Calculated properties

DFT (PBEsol) gives cubic ordered Ba₀.₅Sr₀.₂₅Ca₀.₂₅ in F4̄3m a lowest optical phonon at the zone centre (negative if imaginary) of 66.38 cm⁻¹. rVV10 gives rhombohedral PbAs₂Te₄ in R3̄m a shear modulus (Hill average) of 24.87 GPa, a Young's modulus (Hill average) of 61.92 GPa, an elastic constant C11 of 81.36 GPa, an elastic constant C12 of 20.04 GPa and an elastic constant C13 of 28.97 GPa. SOGGA11 gives triclinic In₂AlGa₃As₆ in P1 (on the lattice of In2AlGa3P6) a calculated smallest direct gap of 1.117 eV. PET-OMat-S (machine-learned potential) gives tetragonal ordered AgAl₀.₅Ga₀.₅S₂ in I4̄ an energy of formation of -0.64 eV/atom. Stillinger-Weber (force field) predicts that rhombohedral Cd₄Hg₃S₆Se in R3m (remark: without LO-TO splitting) has a top optical phonon of 376 cm-1. WC gives rhombohedral TlBiF₄ in R3̄m a volume of 18.0 Å³/atom. MS1 predicts that wurtzite GaP (-0.8% uniaxial strain along [11-20]) has a volume of 20.5 Å³/atom. Experiment gives unstrained GaP (F-43m) a volume of 20.24 Å³/atom (diffraction). HSE06 hybrid DFT predicts that hexagonal Sc₃CoAl₃Ge₂ in P6̄2m (+1.5% biaxial strain in the (10-10) plane) has a density of states within about 0.2 eV of the Fermi level of 0.210 states/eV per atom, an energy relative to the unstrained cell of 5.607 meV/atom and a mean in-plane stress, positive in tension of 3.451 GPa. DFT (PBEsol) predicts that rhombohedral In₄PNSb₂ in R3m has a volume of 26.9 Å³/atom. HSE06 hybrid DFT predicts that tetragonal TaMoW₃ in I4mm has a calculated band gap of 0.00 eV. OFR2 predicts that TaNb4 in R-3m has a volume of 17.7 Å³/atom. DFT (PBEsol) gives AgZn2Al in Pmmn (remark: without LO-TO splitting) a top optical phonon of 275 cm-1. HSE06 hybrid DFT gives cubic Fe₂NiSn in F4̄3m a lowest optical phonon at the zone centre (negative if imaginary) of 182.4 cm⁻¹. DFT (PBEsol) predicts that tetragonal TaRh in P4/mmm has an elastic constant C13 of 193.9 GPa, an elastic constant C33 of 426.4 GPa, an elastic constant C44 of 122.8 GPa, a Drude plasma energy (mean over directions) of 7.517 eV, a Drude plasma energy (in the basal plane) of 7.451 eV and a Drude plasma energy (along c) of 7.647 eV. HSE06 hybrid DFT predicts that rhombohedral LaNiCu₂ in R3m (remark: doubtful: it includes the strain energy of another functional's geometry) has an energy of formation of -0.18 eV/atom. HSE06 hybrid DFT gives MoPAs in Cmc21 an energy of formation of -0.49 eV/atom.